RbLi2BrCl2 (space group Immm), +0.8% uniaxial strain along [010] by TASK (remark: doubtful) -> hole effective mass mh* harmonically averaged over directions 1.871 m₀
Zn₄S₃Te (space group No. 6) by vdW-DF3-opt2 -> heat of formation -0.7 eV per atom
PdPt₂Al (space group No. 123) by DFT-PBEsol -> heat of formation -0.7 eV per atom
SO₂ (space group No. 41) by DFT-r2SCAN -> theoretical direct gap Eg,dir 3.785 eV
FePdNi (space group No. 187) by DFT-r2SCAN -> magnetization M 1.3 Bohr magnetons per atom
Hf2VS6 (space group R-3), at 3 GPa by r2SCAN+D3(BJ) -> theoretical bandgap energy 0.0 eV
HfS3 (space group P21/m) by DFT (LDA) -> atomic volume 19 A^3/atom
CsKI2O6 (space group Pm), +1.5% biaxial strain in the (001) plane by MACE-MPA-0+D3(BJ) (machine-learned potential) -> atomic volume 20 A^3/atom
SrSiO3 (space group Pm-3m), -1.5% biaxial strain in the (001) plane by DFT-HSE06 -> electron effective mass 0.34 m₀
Y₂AuZn₃ (space group No. 99) by DFT-PBEsol -> heat of formation -0.4 eV per atom
FeC₆Ge₂N₆ (space group No. 147), at 2 GPa by r2SCAN+rVV10 (remark: doubtful: the cells may differ in a second way, such as a distortion that only some of them made, so their differences needn't come from the stated change) -> theoretical bandgap energy 3.8 eV
IrRu7 (space group Fm-3m), +0.75% shear strain between [110] and [001] by MACE-MPA-0 (machine-learned potential) -> energy relative to the unstrained structure 0.699 meV per atom, shear stress τ 2.124 GPa
W2RuPt9 (space group P4/mmm) by DFT-PBEsol (remark: without LO-TO splitting) -> highest phonon wavenumber at q = 0 (without LO–TO splitting) 185 cm⁻¹
MgHg3STe3 (space group Amm2) by DFT-r2SCAN -> isotropic shear modulus μ (Hill approximation) 12.72 GPa, E_VRH 34.66 GPa, Hill-averaged Poisson ratio 0.363, longitudinal wave speed cL in a polycrystal 2.985 km s⁻¹, transverse sound velocity vt of the polycrystalline aggregate 1.386 km s⁻¹, Debye temperature from elastic constants 145.4 K
Ag₄TeSe₂ (space group No. 1), +2% uniaxial strain along [100] by DFT-HSE06 (remark: doubtful) -> theoretical direct gap Eg,dir 0.913 eV
Ba₃Sc₂Bi₄ (space group No. 12), +1.5% biaxial strain in the (100) plane, other dimensions held by DFT-r2SCAN -> theoretical bandgap energy 0.6 eV
gamma′-Co₄N by DFT-PBEsol (remark: doubtful: two programs disagree under PBEsol) -> reflectance (589 nm) 54.79 %, imaginary refractive index (589 nm) 3.141
Pt₁₀SnPb (space group No. 47) by PET-MAD-S 1.6 (machine-learned potential) -> isotropic shear modulus μ (Hill approximation) 42.54 GPa, E_VRH 118.7 GPa, Hill-averaged Poisson ratio 0.396, longitudinal wave speed cL in a polycrystal 3.568 km s⁻¹, transverse sound velocity vt of the polycrystalline aggregate 1.484 km s⁻¹, Debye temperature from elastic constants 197.1 K
SiSn (space group No. 156) by B3LYP -> theoretical direct gap Eg,dir 1.330 eV
Zn₂In₂N₂SO (space group No. 6) by DFT-PBEsol -> heat of formation -0.5 eV per atom
Mg₅ZnS₂Te₄ (space group No. 156) by SOGGA -> atomic volume 28 A^3/atom
Be₂Zn₂TeS₃ (space group No. 8) by LDA+U -> theoretical bandgap energy 1.3 eV
SiGe₄ (space group No. 166) by DFT-HSE06 -> cell length a 3.979 Å, unit cell dimension c 48.72 Å, density ρ 4.751 g cm⁻³, average nearest-neighbour interatomic distance 2.429 Å, minimum distance from Si to its nearest neighbors 2.408 Å, maximum distance from Si to its first-shell neighbors 2.411 Å
Hf2Ir2Co2GaAl (space group P-4m2), -2.4% biaxial strain in the (001) plane by TM (remark: doubtful) -> magnetization M 0.2 Bohr magnetons per atom
SnB2ZrO6 (space group R-3), on the lattice of SnB2TiO6 by DFT-r2SCAN -> theoretical bandgap energy 3.1 eV
CsK₂TlCl₄ (space group No. 10), +0.5% biaxial strain in the (010) plane by DFT (LDA) -> atomic volume 31 A^3/atom
Mo2Se3Te (space group R3m) by optB88-vdW -> theoretical direct gap Eg,dir 0.914 eV; vs observed: Mo2Se3Te (alloy, P63/mmc): optical gap 1.42 eV (1 layer, photoluminescence peak)
C₁₄H₂₂Cl₂Cu₂N₄O₂ (space group No. 2) by rVV10 -> atomic volume 9 A^3/atom; vs observed: volume 9.98 Å³/atom (293 K, diffraction)
TiMoCo₆ (space group No. 187), at 16 GPa by LDA (VWN) -> DOS near EF (about ±0.2 eV) 0.873 states/eV per atom
Co₂Si (space group No. 225) by HSEsol -> theoretical bandgap energy 0.0 eV; vs observed: Co2Si (Pnma): band gap 0 eV (metallic, no gap)
C2H8CdN2O4Te2 (space group P21/c), at 8 GPa by DFT (LDA) -> hole effective mass mh* harmonically averaged over directions 1.464 m₀
LaYO₃ (space group No. 74) by DFT-PBEsol -> atomic volume 15 A^3/atom